Computed values

We ran HSE on O8SiSn6 (space group F-43m) and found that its calculated minimum direct band gap is 2.617 eV.
When rock-salt NY (+2.4% shear strain between [001] and [110]) is calculated with M08-HX, the calculated minimum direct band gap is 3.877 eV. Experiment gives unstrained NY (Fm-3m) a smallest direct gap of 1.45 eV (powder, optical absorption edge).
We ran HSE on CdMgS4Zn2 (space group I-42m) (+0.75% uniaxial strain along [110]) and found that its calculated minimum direct band gap is 3.205 eV.
When Al4At4SeTe3 (space group P1) (at 2 GPa) is calculated with GGA-PBEsol, the calculated minimum direct band gap is 1.008 eV.